{"formula": "triclinic C10H6Se2", "sg": "P-1", "case": "biaxially strained by +2% in the (001) plane", "xc": "HSE06+D3", "V/N [Å3/atom]": 13, "measured": "unstrained C10H6Se2 (P-1): volume 12.25 Å³/atom (298 K, diffraction)"}
{"formula": "NpSe2", "sg": "P4/nmm", "xc": "MACE-MPA-0 (machine-learned potential)", "C44 [GPa]": 37.57, "Poisson's ratio (Voigt–Reuss–Hill average)": 0.307, "isotropic aggregate V_P [km/s]": 3.509, "transverse sound velocity v_t of the polycrystalline aggregate [km/s]": 1.852, "Debye temperature from elastic constants [K]": 216.2}